crystal  space group  case  functional  remark  result  observed
Bi3Eu  P4/mmm  biaxial ε∥ = +0.75%, (001) plane  PET-OMat-S (machine-learned potential)  -  energy relative to the unstrained cell 0.397 meV/atom; mean in-plane stress, positive in tension 0.196 GPa  -
Al5InN6  P3m1  -  GGA-PBEsol  -  hole mass (harmonic mean over directions) 0.781 m_e  -
Mg3GeZn2O6  P1  -  MACE-MPA-0 (machine-learned potential)  -  shear modulus (Hill average) 33.69 GPa; Young's modulus (Hill average) 90.23 GPa; Poisson's ratio (Hill average) 0.339; longitudinal speed of sound in a polycrystal 5.832 km/s; transverse speed of sound in a polycrystal 2.878 km/s; elastic Debye temperature 412.7 K  -
TaNbCN  Cm  -  PET-OMAD-S (machine-learned potential)  -  volume 11.0 Å³/atom  -
CuPd3  Cmmm  -  rSCAN  -  density of states within about 0.2 eV of the Fermi level 1.024 states/eV per atom; mean Fermi velocity 3.538 10⁵ m/s  -
LiC  Immm  biaxial ε∥ = +2%, (010) plane  GGA-PBEsol  -  volume 11.8 Å³/atom  unstrained LiC (Immm): volume = 11.99 Å³/atom (diffraction)
Ni3PtSi4  R3  -  r²SCAN  -  formation energy -0.32 eV/atom  -
ordered Zr0.25Ti1.75N  Amm2  uniaxially strained by -3% along [001]  RPBE  -  density of states within about 0.4 eV of the Fermi level 0.542 states/eV per atom; energy relative to the unstrained cell 13.01 meV/atom; uniaxial stress, positive in tension -10.84 GPa  -
cubic perovskite ZrBaO3  -  uniaxially strained by +1.6% along [111]  PW91  -  theoretical band gap 3.10 eV  unstrained ZrBaO3 (Pm-3m): band gap = 5.1 eV (powder, UV-vis diffuse reflectance)
MoZrHf2N4  P3m1  biaxial ε∥ = +1%, (0001) plane  GGA-PBEsol  -  theoretical band gap 0.00 eV  -
Cu3InO2  P2  biaxial ε∥ = +3.6%, (001) plane  PET-MAD-S 1.6 (machine-learned potential)  -  volume 15.3 Å³/atom  -
Sn3LiO4  Cmmm  at 20 gigapascals  r²SCAN  -  theoretical band gap 0.00 eV  -
Ga6P5As  P3m1  biaxial ε∥ = +1%, (0001) plane  PBE+D3  -  energy relative to the unstrained cell 2.347 meV/atom; mean in-plane stress, positive in tension 1.795 GPa  -
BiTiScLaO6  Pm  at 6 gigapascals  r²SCAN  doubtful  density of states within about 0.2 eV of the Fermi level 0.038 states/eV per atom  -
ordered HgS0.5Se0.5  P3m1  uniaxial ε_[0001] = +2%, ε⊥ = 0  GGA-PBEsol  -  mean distance to the nearest neighbour 2.596 Å; shortest distance from Se to its first shell of neighbours 2.656 Å; longest distance from Se to its first shell of neighbours 2.691 Å  -
VCrAs2Cl2  P-6m2  at the lattice parameters of CrTaAs2Cl2  rev-vdW-DF2  -  net magnetic moment 0.07 μB/atom  -